We ran optB88-vdW on orthorhombic ZnSb (Pbca) and found that its elastic constant C33 is 86.2 GPa, its elastic constant C44 is 19.1 GPa and its elastic constant C66 is 30.1 GPa.
When Ta4AlC3 (P63/mmc) is calculated with PBE0, the elastic constant C33 is 386 GPa, the elastic constant C44 is 194 GPa and the elastic constant C66 is 149 GPa.
We ran vdW-DF3-opt2 on diopside (CaMgSi2O6) (C2/c) and found that its elastic constant C33 is 263 GPa, its elastic constant C44 is 79.3 GPa and its elastic constant C66 is 75.9 GPa.
We ran rVV10 on half-Heusler HfNiSn (F-43m) and found that its elastic constant C33 is 230 GPa, its elastic constant C44 is 70.7 GPa and its elastic constant C66 is 70.7 GPa.
When orthorhombic lead hafnium oxide (Pbam, no. 55) is calculated with r2SCAN, the elastic constant C33 is 269 GPa, the elastic constant C44 is 78.4 GPa and the elastic constant C66 is 89.1 GPa.
We ran r2SCAN+rVV10 on elemental tantalum (Ta) (Im-3m, no. 229) and found that its elastic constant C33 is 282 GPa, its elastic constant C44 is 79.2 GPa and its elastic constant C66 is 79.2 GPa. In experiments on it, the C44 is 82 GPa (single crystal, 300 K).
We ran r2SCAN+D4 on CaZn2 (Imma, no. 74) and found that its elastic constant C33 is 75.5 GPa, its elastic constant C44 is 24.6 GPa and its elastic constant C66 is 18.5 GPa.
We ran vdW-DF2 on diiron arsenide (Fe2As) (P4/nmm, no. 129) and found that its elastic constant C33 is 137 GPa, its elastic constant C44 is 14.2 GPa and its elastic constant C66 is 21.0 GPa.
We ran vdW-DF2 on gray arsenic (R-3m, no. 166) (remark: it relaxed far from the starting structure) and found that its elastic constant C33 is 11.3 GPa, its elastic constant C44 is 5.8 GPa and its elastic constant C66 is 29.8 GPa. As measured, As (R-3m) has a C33 of 59.1 GPa (α-As), a C44 of 22.5 GPa (single crystal, ultrasonic pulse echo) and a C66 of 50 GPa (single crystal, ultrasonic pulse echo).
When rock-salt sodium fluoride is calculated with PBE+D3, the elastic constant C33 is 109 GPa, the elastic constant C44 is 26.8 GPa and the elastic constant C66 is 26.8 GPa. When it is measured, the C44 is 28 GPa (single crystal, 298 K, adiabatic).
We ran PBE on V2GeC MAX phase and found that its elastic constant C33 is 282 GPa, its elastic constant C44 is 140 GPa and its elastic constant C66 is 87.9 GPa.
When hcp elemental thallium is calculated with LAK, the elastic constant C33 is 33.6 GPa, the elastic constant C44 is 5.5 GPa and the elastic constant C66 is 3.1 GPa. When it is measured, the C33 is 52.91 GPa (alpha, hcp, single crystal, 295 K, adiabatic), the C44 is 7.26 GPa (single crystal, 300 K) and the C66 is 2.7 GPa (hexagonal, single crystal, 298 K).
We ran vdW-DF-cx on sodium iodide (NaI) (Fm-3m, no. 225) and found that its elastic constant C33 is 36.7 GPa, its elastic constant C44 is 6.9 GPa and its elastic constant C66 is 6.9 GPa. As measured, it has a C44 of 7.33 GPa (single crystal, 300 K).
When manganese(II) aluminate spinel (Fd-3m, no. 227) is calculated with PBEsol, the elastic constant C33 is 269 GPa, the elastic constant C44 is 90.1 GPa and the elastic constant C66 is 90.1 GPa. In experiments on MnAl2O4 (Fd-3m), the C44 is 124.9 GPa (single crystal, Brillouin scattering).
We ran r2SCAN0 on calcium gadolinium oxoborate (Ca4GdO(BO3)3) (Cm, no. 8) and found that its elastic constant C33 is 174 GPa, its elastic constant C44 is 31.0 GPa and its elastic constant C66 is 55.7 GPa.
We ran r2SCAN+D4 on TbPO4 (I41/amd) and found that its elastic constant C33 is 386 GPa, its elastic constant C44 is 76.3 GPa and its elastic constant C66 is 16.0 GPa.
We ran revTPSS on rubidium tetrachlorocuprate(II) (Rb2CuCl4) (Cmce, no. 64) and found that its elastic constant C33 is 24.5 GPa, its elastic constant C44 is 12.7 GPa and its elastic constant C66 is 5.2 GPa.
We ran BLYP on zinc-blende ZnTe and found that its elastic constant C33 is 54.9 GPa, its elastic constant C44 is 27.2 GPa and its elastic constant C66 is 27.2 GPa. In the lab, ZnTe (F-43m) shows a C44 of 31.3 GPa (B3, single crystal, 295 K).
We ran PBE on RbTiO(PO4) (Pna21) and found that its elastic constant C33 is 144 GPa, its elastic constant C44 is 50.2 GPa and its elastic constant C66 is 42.5 GPa.
When TiP-type molybdenum monocarbide is calculated with LAK, the elastic constant C33 is 482 GPa, the elastic constant C44 is 127 GPa and the elastic constant C66 is 182 GPa.
We ran r2SCAN+D4 on Zr2InC MAX phase and found that its elastic constant C33 is 236 GPa, its elastic constant C44 is 80.1 GPa and its elastic constant C66 is 100 GPa.
When GdPdBi (F-43m, no. 216) is calculated with PBEsol, the elastic constant C33 is 141 GPa, the elastic constant C44 is 39.6 GPa and the elastic constant C66 is 39.6 GPa.
When scheelite-type hafnium germanate is calculated with BEEF-vdW, the elastic constant C33 is 290 GPa, the elastic constant C44 is 72.5 GPa and the elastic constant C66 is 105 GPa.
We ran OFR2 on face-centered cubic gold and found that its elastic constant C33 is 181 GPa, its elastic constant C44 is 27.9 GPa and its elastic constant C66 is 27.9 GPa. As measured, Au (Fm-3m) has a C44 of 45.4 GPa (single crystal, 0 K).